DFT results

| formula | space group | case | functional | remark | result | measured |
|---|---|---|---|---|---|---|
| TiSiGe | C2/m | biaxial ε∥ = +2.4%, (001) plane | DFT-PBEsol | - | longest Ti–X distance (X = first-shell neighbor) 2.991 Å; (001) out-of-plane strain -1.335 % | - |
| AuLi2Ge | F-43m | uniaxial [001] strain of -0.8% | rSCAN | - | DOS near EF (about ±0.2 eV) 0.247 states/eV per atom; mean magnitude of the group velocity on the Fermi surface 10.06 10⁵ m/s | - |
| Nb5TaN6 | C2/m | - | PET-MAD-S 1.6 (machine-learned potential) | - | cell volume per atom 10.8 Å³/atom | - |
| Zr2N2O | C2/m | - | DFT-PBE | - | cell volume per atom 12.3 Å³/atom | - |
| Sb4As3I3 | C2/m | biaxial ε∥ = +1%, (001) plane | DFT (LDA) | - | cell volume per atom 29.5 Å³/atom | - |
| ordered Ge0.5Si0.5O2 | F-43m | 1.5 GPa | PET-OMat-S (machine-learned potential) | - | cell volume per atom 19.0 Å³/atom | - |
| CrTaN2 | P-6 | - | DFT-PBE | - | calculated band gap Eg 0.00 eV | - |
| ZrSi5N8 | R-3m | - | WC | - | calculated direct gap Eg,dir 1.525 eV | - |
| ordered GaSe0.5S0.5 | - | 2D sheet | DFT-PBE | - | calculated band gap Eg 2.02 eV | - |
| AsI3 | R-3 | -1% uniaxial strain along [1-100] | rev-vdW-DF2 | - | electron band mass 0.45 m_e | - |
| SrFePt | Imma | - | DFT-PBEsol | - | ΔHf -0.25 eV/atom | - |
| caesium silver antimony chloride double perovskite | Fm-3m | biaxial ε∥ = +1%, (110) plane | DFT-PBEsol | without LO-TO splitting | highest-frequency Γ mode without LO–TO splitting 265 cm⁻¹ | unstrained Cs2AgSbCl6 (Fm-3m): highest zone-centre phonon 288 cm⁻¹ (powder, Raman) |